Computed values

Cu2Mn3O8 (C2/m), compare: mixture; GGA-PBEsol; volume calculated with the PBEsol functional 9.82 Å^3/atom; E_form at the PBEsol level -1.362 eV per atom; maximum local magnetic moment (PBEsol) 2.33 μB [lab value: volume 10.04 Å³/atom (diffraction)]
L21 Co₂TaAl, compare: mixture; GGA-PBEsol; volume calculated with the PBEsol functional 12.76 Å^3/atom; E_form at the PBEsol level -0.476 eV per atom; maximum local magnetic moment (PBEsol) 0.99 μB
IrTeBr (P6₃mc), compare: mixture; GGA-PBEsol; volume calculated with the PBEsol functional 25.41 Å^3/atom; E_form at the PBEsol level -0.200 eV per atom
Ti2GaC MAX phase (P63/mmc), compare: mixture; GGA-PBEsol; volume calculated with the PBEsol functional 13.34 Å^3/atom; E_form at the PBEsol level -0.825 eV per atom
BaLu₂ZnO₅ (Pnma), compare: mixture; GGA-PBEsol; volume calculated with the PBEsol functional 13.05 Å^3/atom; E_form at the PBEsol level -2.939 eV per atom
YB₂C₂ (P4/mbm), compare: mixture; GGA-PBEsol; volume calculated with the PBEsol functional 9.95 Å^3/atom; E_form at the PBEsol level -0.495 eV per atom
KLi(ClO₄)₂ (P3̄), compare: mixture; GGA-PBEsol; volume calculated with the PBEsol functional 13.96 Å^3/atom; E_form at the PBEsol level -0.721 eV per atom
NaCaC9 (P-3m1), compare: mixture; GGA-PBEsol; volume calculated with the PBEsol functional 12.16 Å^3/atom; E_form at the PBEsol level -0.049 eV per atom